* tetragonal MoO$_2$(100)/RbNdSe$_2$(10$\bar{1}$4) interface: r2SCAN+rVV10 with HSE06 band edges (remark: this method failed a lab check: a barrier's change between two metals on one substrate; 4f levels left out) barrier height Φ$_{Bn}$ 2.37 eV, barrier height Φ$_{Bp}$ 0.140 eV
* NaBr(100)/GaP(110) interface: r2SCAN+rVV10 with HSE06 band edges VBO (NaBr − GaP) -1.76 eV, CBO (NaBr − GaP) 1.37 eV
* Si(100) covered by LiI(100): r2SCAN+rVV10 smallest cross-interface atomic separation 2.60 Å, interface dipole potential step ΔV -1.23 eV
* CaO2 [I4/mmm]: GW (G0W0 from r2SCAN) calculated band-gap energy 6.4 eV
* cubic HfO$_2$(110) covered by InP(110): r2SCAN+rVV10 ideal work of separation (W$_{sep}$) 0.838 J/m^2, smallest cross-interface atomic separation 2.07 Å, interface dipole potential step ΔV 1.56 eV
* Cr(110)/cubic La$_2$O$_3$(110) interface: r2SCAN+rVV10 with HSE06 band edges (remark: this method failed a lab check: a barrier's change between two metals on one substrate) barrier height Φ$_{Bn}$ 1.48 eV, barrier height Φ$_{Bp}$ 3.43 eV
* α2-AlTi$_3$: r2SCAN B$_0$ 121 GPa [experiment: bulk modulus = 113 GPa]
* monolayer MoSSe (S side down) on TiSe2: r2SCAN+rVV10 with HSE06 band edges (remark: this method failed a lab check: a barrier's change between two contacts, against spectra) barrier height Φ$_{Bn}$ 1.02 eV, barrier height Φ$_{Bp}$ 0.925 eV
* NiSi(001)/Ca$_2$SiO$_4$(100) interface: r2SCAN+rVV10 with HSE06 band edges (remark: this method failed a lab check: a barrier's change between two metals on one substrate) barrier height Φ$_{Bn}$ 1.27 eV, barrier height Φ$_{Bp}$ 4.66 eV
* 2D heterostructure BiOCl/PtSe$_2$: HSE06 with r2SCAN's spin-orbit shift calculated energy gap of PtSe$_2$ 1.74 eV, calculated energy gap of BiOCl 3.51 eV
* Mn$_5$Ge$_3$(0001) covered by Al(111), fit 2: r2SCAN+rVV10 ideal work of separation (W$_{sep}$) 2.10 J/m^2, smallest cross-interface atomic separation 2.43 Å, work function difference (Al minus Mn$_5$Ge$_3$) 0.379 eV
* Al$_2$O$_3$ with a MoY overlayer: r2SCAN with HSE06 band edges (remark: a learned potential made the glass; doubtful) barrier height Φ$_{Bp}$ 4.92 eV
* Sn(110) covered by TaSi$_2$(0001), fit 3: r2SCAN+rVV10 ideal work of separation (W$_{sep}$) 2.08 J/m^2, smallest cross-interface atomic separation 2.67 Å, work function difference (TaSi$_2$ minus Sn) -0.241 eV
* Ru(10$\bar{1}$1) covered by YZn(100): r2SCAN+rVV10 ideal work of separation (W$_{sep}$) 4.21 J/m^2, smallest cross-interface atomic separation 2.44 Å, work function difference (YZn minus Ru) -0.674 eV
* InGaSb$_2$(100) [zincblende (110)]/Cu$_2$GeSe$_3$(010) interface: r2SCAN+rVV10 with HSE06 band edges VBO (InGaSb$_2$ − Cu$_2$GeSe$_3$) 0.101 eV, CBO (InGaSb$_2$ − Cu$_2$GeSe$_3$) -0.270 eV
* ZnAl$_2$Se$_4$(001) covered by tetragonal YSi$_2$(001), fit 2: r2SCAN+rVV10 (remark: this method failed a lab check: work of separation) ideal work of separation (W$_{sep}$) 0.795 J/m^2